First-principles data

1T-rhodium ditelluride (P-3m1), (0001) in-plane biaxial strain of -1.2% | DFT-PBEsol | unit cell dimension a: 3.861 Å | unit-cell edge length c: 5.373 Å | mass density: 8.573 g/cc | mean nearest-neighbour distance: 2.627 Å | shortest Rh–neighbor distance in the first coordination shell: 2.627 Å | maximum distance from Rh to its first-shell neighbors: 2.627 Å; vs experiment: unstrained RhTe2 (CdI2 type, P-3m1): a = 3.92, c = 5.41 Å (high-temperature form, quenched from 1200 C, X-ray diffraction); unstrained RhTe2 (P-3m1): density = 8.26 g/cm³ (X-ray density)
cubic calcium titanate (Pm-3m), at a pressure of 8 GPa | DFT-r2SCAN | unit cell dimension a: 3.810 Å | mass density: 4.082 g/cc | mean nearest-neighbour distance: 2.063 Å | mean Ca-site bond distance (CN = 12): 2.694 Å; vs experiment: CaTiO3 (cubic perovskite, Pm-3m) at ambient pressure: a = 3.897 Å (high-temperature phase, above 1634 K); CaTiO3 (perovskite, Pnma) at ambient pressure: density = 4 g/cm³ (specific gravity)
F₆TiTl₃ (Fm-3m) | DFT-PBE | unit cell dimension a: 9.317 Å | mass density: 6.365 g/cc | mean nearest-neighbour distance: 2.296 Å
Gd2SeP (R-3m), +1.5% biaxial strain in the (0001) plane | DFT-PBEsol | unit cell dimension a: 4.079 Å | unit-cell edge length c: 19.70 Å | mass density: 7.450 g/cc | mean nearest-neighbour distance: 2.841 Å | shortest Se–neighbor distance in the first coordination shell: 2.933 Å | maximum distance from Se to its first-shell neighbors: 2.933 Å
CGe₃Sn₄ (P-43m), uniaxial strain ∥ [111]: +1.2% | DFT-PBEsol | unit cell dimension a: 5.851 Å | mass density: 5.843 g/cc | mean nearest-neighbour distance: 2.414 Å | shortest Sn–neighbor distance in the first coordination shell: 2.288 Å | maximum distance from Sn to its first-shell neighbors: 2.298 Å | mean strain normal to the load axis: -0.281 %
FMnO₂Tl₂ (C2/m) | PBE+U | unit cell dimension a: 6.134 Å | lattice parameter b: 3.369 Å | unit-cell edge length c: 19.24 Å | conventional unit-cell parameter β: 91.20 degrees
wurtzite gallium arsenide (P6₃mc) | DFT-PBEsol | unit cell dimension a: 4.011 Å | unit-cell edge length c: 6.607 Å | mass density: 5.218 g/cc | mean nearest-neighbour distance: 2.461 Å; vs experiment: a = 3.989, c = 6.564 Å (powder); GaAs (cubic, F-43m): density = 5307 kg/m³ (single crystal)
κ-Fe3AlC (Pm-3m) | DFT-PBEsol | unit cell dimension a: 3.728 Å | mass density: 6.617 g/cc | mean nearest-neighbour distance: 2.019 Å; vs experiment: a = 3.758 Å (CaTiO3 type)
Al₂N₆Sc₃Y (Cm), uniaxial strain ∥ [001]: -1.5% | DFT-PBE | unit cell dimension a: 13.49 Å | lattice parameter b: 3.231 Å | unit-cell edge length c: 6.477 Å | mass density: 4.382 g/cc | mean nearest-neighbour distance: 2.069 Å | shortest Sc–neighbor distance in the first coordination shell: 2.050 Å
ordered Ba₀.₅Sr₀.₅TiO₃ (P4/mmm) | DFT-PBE | unit cell dimension a: 3.988 Å | unit-cell edge length c: 7.972 Å | mass density: 5.456 g/cc | mean nearest-neighbour distance: 2.146 Å | shortest Ti–neighbor distance in the first coordination shell: 1.951 Å | maximum distance from Ti to its first-shell neighbors: 2.035 Å
ordered In₀.₅Ga₀.₅Te (I4/mcm), uniaxial strain ∥ [001]: +1.6% | DFT-PBEsol | unit cell dimension a: 8.223 Å | unit-cell edge length c: 6.786 Å | mass density: 6.365 g/cc | mean nearest-neighbour distance: 2.846 Å | shortest In–neighbor distance in the first coordination shell: 3.393 Å | maximum distance from In to its first-shell neighbors: 3.473 Å
LaBiGa2O6 (P4/mmm), at 2.5 GPa | DFT-PBE | unit cell dimension a: 3.893 Å | unit-cell edge length c: 7.774 Å | mass density: 8.222 g/cc | mean nearest-neighbour distance: 2.104 Å | shortest Bi–neighbor distance in the first coordination shell: 2.753 Å | maximum distance from Bi to its first-shell neighbors: 2.756 Å
TaMnCoAl (F-43m) | DFT-PBE | unit cell dimension a: 5.949 Å | mass density: 10.15 g/cc | mean nearest-neighbour distance: 2.576 Å | shortest Co–neighbor distance in the first coordination shell: 2.576 Å | maximum distance from Co to its first-shell neighbors: 2.576 Å
Co₃O₆Pd₂Pt (C2/m), at a pressure of 5 GPa | DFT-PBE | unit cell dimension a: 11.97 Å | lattice parameter b: 2.830 Å | unit-cell edge length c: 8.828 Å | mass density: 9.154 g/cc | mean nearest-neighbour distance: 1.923 Å | shortest Pt–neighbor distance in the first coordination shell: 1.992 Å
ordered Hf₀.₂₅Ti₀.₇₅Si₂ (C222), (001) in-plane biaxial strain of +1% | DFT-PBEsol | unit cell dimension a: 8.367 Å | lattice parameter b: 8.704 Å | unit-cell edge length c: 4.812 Å | mass density: 5.181 g/cc | mean nearest-neighbour distance: 2.558 Å | shortest Hf–neighbor distance in the first coordination shell: 2.647 Å
Cs2PdI2F4 (C2/m), -1.2% biaxial strain in the (010) plane | DFT-PBE | unit cell dimension a: 10.75 Å | lattice parameter b: 7.379 Å | unit-cell edge length c: 8.714 Å | mass density: 4.165 g/cc | mean nearest-neighbour distance: 2.403 Å | shortest I–neighbor distance in the first coordination shell: 2.858 Å
Mg₆O₈V (I4/mmm) | PBE+U | unit cell dimension a: 6.027 Å | unit-cell edge length c: 8.436 Å
B3 aluminum arsenide, at a pressure of 3 GPa | DFT-PBEsol | unit cell dimension a: 5.609 Å | mass density: 3.835 g/cc | mean nearest-neighbour distance: 2.429 Å | shortest As–neighbor distance in the first coordination shell: 2.429 Å | maximum distance from As to its first-shell neighbors: 2.429 Å | relative change in volume ΔV/V0: -3.746 %; vs experiment: AlAs (zincblende, F-43m) at ambient pressure: a = 5.66 Å (291 K), density = 3.76 g/cm³
Al₁₁Ti₃W₂ (P4mm) | DFT-PBEsol | unit cell dimension a: 3.842 Å | unit-cell edge length c: 16.47 Å | mass density: 5.520 g/cc | mean nearest-neighbour distance: 2.717 Å | shortest Al–neighbor distance in the first coordination shell: 2.717 Å | maximum distance from Al to its first-shell neighbors: 2.871 Å
A15 Ti3Ir (Pm-3n), -3% biaxial strain in the (111) plane | DFT-r2SCAN | unit cell dimension a: 4.976 Å | mass density: 9.085 g/cc | mean nearest-neighbour distance: 2.539 Å | shortest Ti–neighbor distance in the first coordination shell: 2.493 Å | maximum distance from Ti to its first-shell neighbors: 3.133 Å | out-of-plane strain ε⊥ for the (111) orientation: 4.385 %; vs experiment: unstrained Ti3Ir (A15, Pm-3n): a = 5.012 Å
TiSn3Se8 (P-3m1) | PBE+D3(BJ) | unit cell dimension a: 3.766 Å | unit-cell edge length c: 23.86 Å | mass density: 5.869 g/cc | mean nearest-neighbour distance: 2.684 Å | shortest Ti–neighbor distance in the first coordination shell: 2.605 Å | maximum distance from Ti to its first-shell neighbors: 2.605 Å
ordered ReW₀.₅Mo₀.₅O₆ (P4mm), (001) in-plane biaxial strain of -0.8% | DFT-PBEsol | unit cell dimension a: 5.273 Å | unit-cell edge length c: 7.622 Å | mass density: 6.614 g/cc | mean nearest-neighbour distance: 1.821 Å | shortest W–neighbor distance in the first coordination shell: 1.807 Å | maximum distance from W to its first-shell neighbors: 2.033 Å
ordered Sc₀.₈Al₀.₁In₀.₁N (P2/m) | DFT (LDA) | unit cell dimension a: 5.432 Å | lattice parameter b: 3.135 Å | unit-cell edge length c: 12.80 Å | mass density: 4.934 g/cc | mean nearest-neighbour distance: 2.184 Å | conventional unit-cell parameter β: 97.99 degrees
Al₅InSb₆ (C222) | DFT-PBEsol | unit cell dimension a: 6.225 Å | lattice parameter b: 18.66 Å | unit-cell edge length c: 6.225 Å | mass density: 4.502 g/cc | mean nearest-neighbour distance: 2.682 Å | shortest Al–neighbor distance in the first coordination shell: 2.668 Å
Zr3Si3N8 (C2) | DFT-r2SCAN | unit cell dimension a: 9.321 Å | lattice parameter b: 7.370 Å | unit-cell edge length c: 6.676 Å | mass density: 4.686 g/cc | mean nearest-neighbour distance: 1.798 Å | conventional unit-cell parameter β: 133.4 degrees
Al4P3As (Amm2), -3.6% biaxial strain in the (001) plane | DFT (LDA) | unit cell dimension a: 3.744 Å | lattice parameter b: 7.488 Å | unit-cell edge length c: 11.37 Å | mass density: 2.872 g/cc | mean nearest-neighbour distance: 2.340 Å | shortest As–neighbor distance in the first coordination shell: 2.385 Å
Al₂Ni₉Tb (I4₁/amd) | DFT-PBE | unit cell dimension a: 9.816 Å | unit-cell edge length c: 6.302 Å
B11 CuTi, uniaxial strain ∥ [001]: -2% | DFT-PBE | unit cell dimension a: 3.151 Å | unit-cell edge length c: 5.803 Å | mass density: 6.421 g/cc | mean nearest-neighbour distance: 2.609 Å | shortest Ti–neighbor distance in the first coordination shell: 2.638 Å | maximum distance from Ti to its first-shell neighbors: 3.151 Å; vs experiment: unstrained CuTi (θ-CuTi, P4/nmm): a = 3.118, c = 5.921 Å; unstrained CuTi (amorphous): density = 6.25 g/cm³
ordered Sc₀.₂₅In₀.₂₅Ga₀.₂₅Al₀.₂₅N (Pm) | DFT-PBE | unit cell dimension a: 5.301 Å | lattice parameter b: 3.344 Å | unit-cell edge length c: 5.910 Å | mass density: 4.954 g/cc | mean nearest-neighbour distance: 1.976 Å
InO₆RbTi₂ (I-42m), at a pressure of 4 GPa | DFT-PBE | unit cell dimension a: 5.457 Å | unit-cell edge length c: 7.827 Å | mass density: 5.586 g/cc | mean nearest-neighbour distance: 2.075 Å
ordered Ga₀.₅Al₀.₅As₀.₅Sb₀.₅ (P3m1), uniaxial strain ∥ [0001]: -1.6% | DFT-PBE | unit cell dimension a: 4.223 Å | unit-cell edge length c: 6.839 Å | mass density: 4.613 g/cc | mean nearest-neighbour distance: 2.533 Å | shortest Sb–neighbor distance in the first coordination shell: 2.622 Å | maximum distance from Sb to its first-shell neighbors: 2.677 Å
B1 zirconium nitride | DFT-PBEsol | unit cell dimension a: 4.554 Å | mass density: 7.403 g/cc | mean nearest-neighbour distance: 2.277 Å | shortest Zr–neighbor distance in the first coordination shell: 2.277 Å | maximum distance from Zr to its first-shell neighbors: 2.277 Å; vs experiment: a = 4.56 Å (cubic, 298 K), density = 7.09 g/cm³ (cubic, 298 K)